Experiment gives InSb2S4Cl (C2/m) a band gap of 1.8 eV (UV-vis diffuse reflectance).
Task: estimate the B3LYP result for InSb$_{2}$S$_{4}$Cl (C2/m, #12) (geometry from r2SCAN plus rVV10 nonlocal correlation).
Answer: calculated band gap 2.6 eV

Measurements on GaMnNi2 (Fm-3m) find an ordered moment of 0.24 μB (L2_1, for Ni, extrapolated to 0 K, polarised neutron scattering) and an ordered moment of 2.74 μB (L2_1, for Mn, extrapolated to 0 K, polarised neutron scattering).
Task: estimate the GGA-PBEsol result for GaMnNi$_{2}$ (Fm$\bar{3}$m, #225).
Answer: Ni spin magnetic moment m$_{s}$ 0.37 Bohr magnetons and Mn spin magnetic moment m$_{s}$ 3.19 Bohr magnetons